According to HSE06 hybrid DFT, the monoclinic Cu$_2$HfSe$_2$Te(110) surface (C2/m, No. 12) (t$_{film}$ = 3.8 Å) has a calculated direct gap E$_g$,dir of 1.978 eV.
According to MACE-MPA-0 (machine-learned potential), a neutral vacancy on the phosphorus sublattice (site 3 of 3) in rhombohedral Al$_2$B$_2$P$_3$Sb (R3m, No. 160) (vs. pure elements, 32 atoms/cell) has a defect formation energy of 1.45 eV.
According to r2SCAN meta-GGA, a neutral Pt-on-Ge antisite (7-fold site) in PdNi5PtGe4 (P3m1) (33-atom cell, from the pure elements) has a defect formation energy of 1.24 eV.
According to r2SCAN meta-GGA, the hexagonal UCuGa(10$\bar{1}$0) surface (P6$_3$/mmc, No. 194) (t$_{film}$ = 7.9 Å) has a net magnetization of 0.85 μB per atom.
According to r2SCAN meta-GGA, tetragonal Ba$_2$TlNbO$_6$ (I4/m, No. 87) has a lattice constant a of 5.939 Å and a c lattice constant of 8.480 Å.
At the MGGAC level, monoclinic FeCo$_4$Ni$_2$ (Cm, No. 8) shows a near-Fermi-level density of states (DOS, window half-width ≈ 0.4 eV) of 0.881 states/eV per atom, a DOS spin polarization near E$_F$ of -70.28 % and a highest spin magnetic moment among all atomic sites of 2.770 μB.
At the r2SCAN meta-GGA level, Se substituting for O (site 1 of 3) in ZnSiO3 (Ibam) (1 in 24) shows a substitution energy of 3.48 eV.
According to DFT-LDA, the triclinic Au$_4$InSi(100) surface (P$\bar{1}$, No. 2) (t$_{film}$ = 8.9 Å) has a calculated E$_{gap}$ of 0.00 eV.
At the HSE06 hybrid DFT level, a neutral vacancy on the bromine sublattice (2-fold site) in orthorhombic SnBr$_2$ (Pnma, No. 62) (24-atom supercell) shows a calculated widest gap in the density of states around E$_F$ of 1.584 eV, a calculated highest occupied to lowest unoccupied eigenvalue gap of 0.929 eV, a total spin magnetic moment of the cell of 1 μB and a highest spin magnetic moment among all atomic sites of 0.182 μB. Measurements on undoped SnBr2 (Pnma) find a band gap of 3.4 eV (powder, 300 K, diffuse reflectance).
According to HSE06 hybrid DFT, Ni4AgAl5 (P4/mmm) has a near-Fermi-level density of states (DOS, window half-width ≈ 0.2 eV) of 0.277 states/eV per atom.
At the r2SCAN meta-GGA level, a lead-on-indium substitution (site 3 of 3) in tetragonal Au$_2$In$_3$Sb (P$\bar{4}$m2, No. 115) (Pb doping level: 8.33%) shows a near-Fermi-level density of states (DOS, window half-width ≈ 0.4 eV) of 0.345 states/eV per atom.
According to r2SCAN+rVV10, a neutral vacancy on the gallium sublattice (site 5 of 6) in monoclinic ordered In$_{0.25}$Ga$_{0.75}$As$_{0.125}$Sb$_{0.875}$ (Cm, No. 8) (48-atom supercell) (remark: doubtful: the moment doesn't fit the electron count, so bands are partly filled on this k-mesh) has a total spin magnetic moment of the cell of 0.778 μB and a highest spin magnetic moment among all atomic sites of 0.124 μB.